Fe₄Ni₅Zn [P4/mmm] / r2SCAN / K0: 188 GPa
ThP₂S₆ [P4₂/m] / r²SCAN+rVV10 / K0: 24 GPa
MnCoB [Fmmm] / r2SCAN / K0: 201 GPa
Cr₃MnAl₂ [P4mm] / r2SCAN / K0: 93 GPa
HfCu₂ [Imma] / r2SCAN / K0: 141 GPa
CeSiBO5 [P31] / r²SCAN+rVV10 / K0: 158 GPa
SnSb2Te3 [P3m1] / r2SCAN / K0: 27 GPa
MgZnO₂ [I4̄2d] / r2SCAN / K0: 137 GPa
NaSbP₂Se₆ [P2₁] / r²SCAN+rVV10 / K0: 17 GPa
TiVB₄ [P6/mmm] / r2SCAN / K0: 277 GPa
SnTe5 [P2/m] / r²SCAN+U+rVV10 / K0: 39 GPa
monoclinic Ga2S3 [Cc] / r2SCAN / K0: 38 GPa; vs experiment: bulk modulus 47 GPa (powder, high-pressure X-ray diffraction)
Y₄In₂O [P2₁/m] / r2SCAN / K0: 58 GPa
magnesium orthogermanate [C2/m] / r2SCAN / K0: 151 GPa; vs experiment: Mg2GeO4 (Pnma): bulk modulus 124.6 GPa (powder, synchrotron XRD in a diamond-anvil cell)
YSnGe [Cmcm] / r²SCAN+rVV10 / K0: 73 GPa
CaGa₂N₂ [R3̄m] / r2SCAN / K0: 135 GPa